| Crystal | Space group | Theory | m$_{e}$* [m_e] | experiment |
|---|---|---|---|---|
| Tl$_{3}$Zn$_{2}$PdF$_{9}$ | P$\bar{3}$m1 | DFT (r2SCAN) | 4.00 | - |
| CuInS2 | Pna21 | DFT (r2SCAN) | 0.11 | CuInS2 (I-42d): electron mass 0.16 m_e |
| CaZnSi$_{2}$N$_{4}$ | I$\bar{4}$ | DFT (r2SCAN) | 0.37 | - |
| Sr2YNbO6 | Fm-3m | DFT (r2SCAN) | 0.75 | - |
| AgCuF$_{3}$ | C2/m | DFT (r2SCAN) | 8.20 | - |
| ZnCo3Fe8O16 | P-4m2 | r²SCAN+U | 1.60 | - |
| Ac$_{2}$ScMoO$_{6}$ | P2$_{1}$/c | r²SCAN+U | 1.30 | - |
| KVO2(IO3)2·H2O | P212121 | DFT (r2SCAN) | 21.00 | - |
| C$_{13}$H$_{12}$O$_{4}$ | P2$_{1}$ | r²SCAN+rVV10 | 15.00 | - |
| H8 Sr2 Th1 | Immm | DFT (r2SCAN) | 0.87 | - |
| scandium monosilicate (Sc$_{2}$SiO$_{5}$) | I4$_{1}$/amd | DFT (r2SCAN) | 0.83 | - |
| Ac2PbAt2 | R-3m | r²SCAN+rVV10 | 0.42 | - |